- PbCl2 (P21/m), +0.5% biaxial strain in the (100) plane: r²SCAN volume 29.9 Å³/atom [experiment: unstrained PbCl2 (Pnma): volume 25.91 Å³/atom (diffraction)]